Calculated properties

At the r²SCAN level, TiTaWAl5 [P4/mmm] shows a density of 7.218 g/cm³, a mean distance to the nearest neighbour of 2.765 Å, a lattice constant a of 3.910 Å, a lattice constant c of 8.241 Å and a mean distance from the W site to its 12 nearest neighbours of 2.813 Å.

According to r²SCAN, LiI [Cmcm] has a density of 3.590 g/cm³, a lattice constant a of 4.103 Å and a lattice constant c of 4.119 Å. Measurements on LiI (Fm-3m) find a density of 4.08 g/cm³ (theoretical density).

At the GGA-PBEsol level, Hg4Te3S [P-43m] shows a density of 7.847 g/cm³, a mean distance to the nearest neighbour of 2.680 Å, a lattice constant a of 6.363 Å, a mean distance from Te to its 4 nearest neighbours of 2.810 Å and a mean distance from S to its 4 nearest neighbours of 2.602 Å.

According to GGA-PBEsol, zinc-blende ZnO ([110] axis strained uniaxially by -1.2%) has a density of 5.754 g/cm³, a mean distance to the nearest neighbour of 1.968 Å, a shortest distance from O to its first shell of neighbours of 1.968 Å, a longest distance from O to its first shell of neighbours of 1.969 Å and a mean transverse strain of 0.448 %. In experiments on unstrained ZnO (zincite, P63mc), the density is 5.68 g/cm³ (from specific gravity).

According to GGA-PBEsol, L12 Pd₃Au has a density of 14.12 g/cm³, a mean distance to the nearest neighbour of 2.779 Å, a lattice constant a of 3.930 Å, a mean distance from Pd to its 12 nearest neighbours of 2.779 Å and a mean distance from Au to its 12 nearest neighbours of 2.779 Å.

At the GGA-PBEsol level, CaZn₂N₂ [P3̄m1] shows a density of 5.478 g/cm³, a mean distance to the nearest neighbour of 2.154 Å, a lattice constant a of 3.423 Å, a lattice constant c of 5.940 Å and a mean distance from the N site to its 4 nearest neighbours of 2.113 Å. In experiments on it, a = 3.464, c = 6.01 Å (powder X-ray diffraction).

At the GGA-PBEsol level, Co₂ZrSi₂ [I4/mmm] shows a density of 6.698 g/cm³, a mean distance to the nearest neighbour of 2.350 Å, a lattice constant a of 3.705 Å, a lattice constant c of 9.584 Å and a mean distance from the Zr site to its 16 nearest neighbours of 2.949 Å.

At the r²SCAN level, Rb₂AgBiCl₆ [Fm3̄m] shows a density of 3.765 g/cm³, a mean distance to the nearest neighbour of 2.897 Å, a lattice constant a of 10.73 Å and a mean distance from the Rb site to its 12 nearest neighbours of 3.794 Å.

At the GGA-PBEsol level, SiSe2 [P3221] shows a density of 4.175 g/cm³, a mean distance to the nearest neighbour of 2.302 Å, a lattice constant a of 5.970 Å, a lattice constant c of 7.192 Å and a mean distance from the Se site to its 2 nearest neighbours of 2.304 Å. Experiment gives SiSe2 (Ibam) a density of 3.65 g/cm³.

According to GGA-PBEsol, Sr4S3O [Pm-3m] has a density of 3.909 g/cm³, a mean distance to the nearest neighbour of 2.907 Å, a lattice constant a of 5.814 Å, a mean distance from O to its 6 nearest neighbours of 2.907 Å and a mean distance from S to its 6 nearest neighbours of 2.907 Å.

According to GGA-PBEsol, rock-salt HfC [Fm3̄m] ([001] axis strained uniaxially by +3%) has a density of 12.68 g/cm³, a mean distance to the nearest neighbour of 2.293 Å, a shortest distance from C to its first shell of neighbours of 2.293 Å, a longest distance from C to its first shell of neighbours of 2.373 Å and a mean transverse strain of -0.460 %. Measurements on unstrained HfC (rock salt, Fm-3m) find a density of 12.67 g/cm³ (theoretical density).

According to GGA-PBEsol, Cd3MgS4 [P-4m2] has a density of 4.200 g/cm³, a mean distance to the nearest neighbour of 2.496 Å, a lattice constant a of 4.101 Å, a lattice constant c of 11.51 Å and a mean distance from the Mg site to its 4 nearest neighbours of 2.449 Å.

According to GGA-PBEsol, TlH₃ [Pm3̄m] has a density of 5.822 g/cm³, a mean distance to the nearest neighbour of 1.948 Å, a lattice constant a of 3.896 Å and a mean distance from the Tl site to its 6 nearest neighbours of 1.948 Å.

According to GGA-PBEsol, NbVN₂ [P6̄m2] has a density of 7.466 g/cm³, a mean distance to the nearest neighbour of 2.109 Å, a lattice constant a of 2.837 Å, a lattice constant c of 5.485 Å and a mean distance from the Nb site to its 6 nearest neighbours of 2.194 Å.

At the GGA-PBEsol level, zinc-blende GaSb [F4̄3m] ([001] axis strained uniaxially by +2%) shows a density of 5.534 g/cm³, a mean distance to the nearest neighbour of 2.653 Å, a shortest distance from Ga to its first shell of neighbours of 2.653 Å, a longest distance from Ga to its first shell of neighbours of 2.653 Å and a mean transverse strain of -0.575 %. In experiments on unstrained GaSb (F-43m), the density is 5.6137 g/cm³ (single crystal, 298 K).

At the GGA-PBEsol level, Na₃LiF₄ [Pm3̄m] shows a density of 2.739 g/cm³, a mean distance to the nearest neighbour of 2.258 Å, a lattice constant a of 4.516 Å, a mean distance from Li to its 6 nearest neighbours of 2.258 Å and a mean distance from Na to its 6 nearest neighbours of 2.258 Å.

At the r²SCAN level, AuAg2Sn [P3m1] shows a density of 11.30 g/cm³, a mean distance to the nearest neighbour of 2.898 Å, a lattice constant a of 3.087 Å, a lattice constant c of 9.468 Å and a mean distance from the Sn site to its 12 nearest neighbours of 3.074 Å.

At the GGA-PBEsol level, sphalerite-type CdSe shows a density of 5.626 g/cm³, a mean distance to the nearest neighbour of 2.637 Å, a lattice constant a of 6.091 Å and a shortest distance from Cd to another atom of 2.637 Å. Experimentally, it has a density of 5.66 g/cm³ (zinc blende) and a = 6.05 Å (cubic, 300 K).

According to GGA-PBEsol, NbZr₂CN₂ [P3m1] has a density of 7.533 g/cm³, a mean distance to the nearest neighbour of 2.245 Å, a lattice constant a of 3.205 Å, a lattice constant c of 7.816 Å and a mean distance from the Nb site to its 6 nearest neighbours of 2.238 Å.

According to GGA-PBEsol, CaTiO₃ [R3̄] has a density of 3.767 g/cm³, a mean distance to the nearest neighbour of 1.960 Å, a lattice constant a of 5.273 Å, a lattice constant c of 14.93 Å and a mean distance from the Ca site to its 6 nearest neighbours of 2.339 Å. In the lab, CaTiO3 (orthorhombic perovskite, Pnma) shows a density of 4.03 g/cm³ (from X-ray cell).

According to GGA-PBEsol, AlB2-type VB₂ has a density of 5.242 g/cm³, a mean distance to the nearest neighbour of 1.907 Å, a lattice constant a of 2.981 Å, a lattice constant c of 2.987 Å and a mean distance from the V site to its 12 nearest neighbours of 2.279 Å. When it is measured, the density is 5.1 g/cm³ (hexagonal, theoretical density) and a = 2.998, c = 3.056 Å (C32, V-rich).

According to GGA-PBEsol, antifluorite Mg₂Sn (+2% (001) biaxial strain) has a density of 3.533 g/cm³, a mean distance to the nearest neighbour of 2.946 Å, a shortest distance from Mg to its first shell of neighbours of 2.946 Å, a longest distance from Mg to its first shell of neighbours of 2.946 Å and a strain normal to the (001) plane of -1.513 %. Experiment gives unstrained Mg2Sn (antifluorite, Fm-3m) a density of 3.59 g/cm³.

At the GGA-PBEsol level, SnTe [R3m] shows a density of 6.576 g/cm³, a mean distance to the nearest neighbour of 3.135 Å, a lattice constant a of 4.448 Å, a lattice constant c of 10.89 Å and a mean distance from the Sn site to its 6 nearest neighbours of 3.145 Å. As measured, SnTe (Fm-3m) has a density of 6.44 g/cm³.

At the GGA-PBEsol level, TiAgGa2 [P4/mmm] shows a density of 7.869 g/cm³, a mean distance to the nearest neighbour of 2.774 Å, a lattice constant a of 4.058 Å, a lattice constant c of 3.782 Å and a mean distance from the Ga site to its 12 nearest neighbours of 2.806 Å.